With DFT-LDA, we obtain for a 2D sheet of YSI (Pmmn) (1-layer slab) an ionisation energy of 6.68 eV.
With DFT (PBEsol), we obtain for NbCo₄Ag (F4̄3m) a polycrystalline longitudinal sound velocity of 5.878 km/s, a shear sound speed (polycrystalline) of 3.120 km/s and a Debye temperature derived from elastic moduli of 451.1 K.
Calculations on aluminum replacing germanium in Heusler FeCo₂Ge (substitution level 1/8) with PBEsol+DMFT yield a maximum long-time d-shell magnetic moment in the paramagnetic phase of 2.567 μ_B and a largest instantaneous d-shell moment m_inst of 2.758 μ_B.
With BLYP, we obtain for cobalt replacing iridium in Y₂IrNi₃ (R3̄m) (substitution level 1/4) (remark: doubtful: it includes the strain energy of another functional's geometry) an energy of substitution of 1.38 eV.
With r2SCAN meta-GGA, we obtain for niobium replacing molybdenum in K₂BaMo₂O₈ (R3̄m) (substitution level 1/4) an a of 6.016 Å, a lattice parameter c of 21.48 Å, a mean distance between the dopant and its 4 nearest neighbours of 1.848 Å and a change in cell volume per atom of 0.803 %.
With HSE06 hybrid DFT, we obtain for the (100) surface of BaS3 (Aea2) (13.7 Å film) a computed lowest direct band-gap energy E_dir of 2.240 eV. Measurements on BaS3 (P-421m) find an optical gap of 2.6 eV (give or take 0.1, at room temperature, from a Tauc plot of transmittance, on a polycrystalline film).
Calculations on Cd5Zn2Se7 (R3m) with HSE06 hybrid DFT yield a formation energy from the elements of -0.78 eV atom⁻¹.
With DFT (PBEsol), we obtain for the (112̄0) SrMg₂As₂ surface (P3̄m1) (4.4 Å thick) an ionisation energy of 4.37 eV.
Calculations on a 2D sheet of Ta₂Mo₃S₁₀ (Cm) (2 ML) with HSE06+D3(BJ) yield a computed bandgap of 0.00 eV.
With HSE06 hybrid DFT, we obtain for the (110) MgYPdAu surface (F4̄3m) (11.9 Å thick) a computed bandgap of 0.00 eV.
Calculations on Mg₃PdAl (Pmmn) with DFT (PBEsol) yield a density of electronic states g(E) within roughly 0.4 eV on either side of the Fermi level of 0.368 states/eV per atom.
With r2SCAN meta-GGA, we obtain for the (112̄0) Bi₂AsS surface (R3̄m) (8.0 Å thick) a work function Φ of 4.05 eV.
With BEEF-vdW, we obtain for arsenic replacing ruthenium in CsCl-type RuAl (x_As = 12.5%) (remark: doubtful) a density of electronic states g(E) within roughly 0.4 eV on either side of the Fermi level of 0.575 states/eV per atom.
Calculations on LaSO (Cmce) with HSE06@PBE yield a computed bandgap of 2.55 eV. In the lab, it shows a band gap of 2.56 eV (powder, diffuse reflectance).
Calculations on the (001) B1 KBr surface (19.7 Å thick) with DFT-LDA (remark: doubtful: it includes the strain energy of another functional's geometry) yield a γ_surf of 0.17 J m-2.
With r²SCAN+D3(BJ), we obtain for the (112̄0) AlBAs₂ surface (R3m) (7.3 Å thick) an ionisation energy of 5.37 eV.
With vdW-DF3-opt1, we obtain for a neutral missing nitrogen atom (site 2 of 2) in Zr₈In₂C₃N₃ (P3̄m1) (48-atom cell, chemical potentials of the pure elements) (remark: doubtful: it includes the strain energy of another functional's geometry) an E_form of 4.51 eV.
Calculations on the (010) surface of Cu2GeO3 (Cc) (5.3 Å film) with HSE06 hybrid DFT yield a computed bandgap of 2.37 eV.
Calculations on Nb2SnO6 (C2/m) with SevenNet-l3i5 (machine-learned potential) yield an isotropic shear modulus μ (Hill approximation) of 36.50 GPa, a Hill-averaged Young's modulus of 96.09 GPa, a highest zone-center phonon frequency of the computed cell of 779.6 cm-1, a VRH Poisson's ratio of 0.316, a polycrystalline longitudinal sound velocity of 5.236 km/s and a shear sound speed (polycrystalline) of 2.715 km/s.
With HSE06 hybrid DFT, we obtain for a neutral potassium interstitial in K₂AuSb (Cmcm) (32-atom simulation cell) (remark: doubtful: the moment doesn't fit the electron count, so bands are partly filled on this k-mesh) a computed largest energy gap near the Fermi level of 1.415 eV, a computed E_gap (HOMO-LUMO) of 0.000 eV, a total spin moment m_s of the cell of 0.501 μ_B and a highest spin magnetic moment among all atomic sites of 0.059 μ_B.
With DFT (PBEsol), we obtain for platinum replacing aluminum in 2H-AgAlO₂ (x_Pt = 12.5%) (remark: doubtful) a total spin moment m_s of the cell of 0.184 μ_B and a highest spin magnetic moment among all atomic sites of 0.081 μ_B.
Calculations on the (11-20) surface of BaNiF6 (R-3m) (3.7 Å film) with HISS+SOC (remark: doubtful: it includes the strain energy of another functional's geometry) yield a γ_surf of 0.27 J m-2.
With DFT (PBEsol), we obtain for the (110) CsMoO₃ surface (P2₁/m) (8.0 Å thick) an electron affinity of 2.61 eV.
With DFT (PBEsol), we obtain for W2MoGe2Si4 (I4mm) a density of electronic states g(E) within roughly 0.4 eV on either side of the Fermi level of 0.175 states/eV per atom.